According to DFT (PBE), P substituting for As in rock-salt SnAs (space group Fm-3m) (1 in 16) has an average DOS within approximately ±0.4 eV of the Fermi level of 0.374 states/eV per atom.

At the DFT (PBE) level, the S_Te^{0} defect in SrCaSTe (space group R3m, rhombohedral) (28-atom host supercell, chemical potentials taken from the elemental phases) shows a ΔEf of -0.81 eV.

According to PET-OMat-S (machine-learned potential), A15 Nb3Sb has a volume per atom of 18.8 A^3/atom. As measured, it has a volume of 18.24 Å³/atom (diffraction).

At the DFT (PBE) level, the (0 0 1) face of monoclinic silver carbonate (t_film = 14.8 Å) shows an ionization energy of 6.24 eV.

According to DFT (PBEsol), the (1 1 0) face of MoGeSi (space group I4mm, tetragonal) (t_film = 11.5 Å) has a surface formation energy of 2.19 J/m2.

At the DFT (PBE) level, Al2CTe (space group R3m, rhombohedral) (remark: without LO-TO splitting) shows an ω_max(Γ) of 674 cm⁻¹.

At the DFT (PBE) level, F substituting for O (next to 2 Mn) in Ba2MnFeO6 (space group P4/mmm) (4.17% F) shows an average DOS within approximately ±0.4 eV of the Fermi level of 0.293 states/eV per atom, a DOS spin polarization near EF of 36.37 %, a net magnetic moment of the simulation cell (spin only) of 28.08 Bohr magnetons and a largest on-site spin moment of 3.018 Bohr magnetons.

At the PW91 level, the (0 0 1) face of rock-salt zirconium nitride (space group Fm-3m, cubic) (t_film = 18.2 Å) shows a work function φ of 2.01 eV. Experiment gives ZrN (Fm-3m) a work function of 3.9 eV.

According to r2SCAN meta-GGA, the Ga_Si defect (site 4 of 8) in WMoSi4 (space group P2, monoclinic) (1 in every 24 substituted) has a substitution energy E_sub of 0.05 eV.

At the DFT (PBEsol) level, the Al_Si defect in TaSi2 (tantalum disilicide) (space group P3212, trigonal) (1 in every 18 substituted) shows an average DOS within approximately ±0.4 eV of the Fermi level of 0.298 states/eV per atom.

According to WC, a (001) surface slab of HfPdSi (approx. thickness 11 Å, Pb instead of the outermost Si) has a work function φ of 4.05 eV.

According to SevenNet-0 (machine-learned potential), the (0 1 0) face of Ni2PI (space group Cm, monoclinic) (t_film = 5.6 Å) has a surface formation energy of 0.56 J/m2.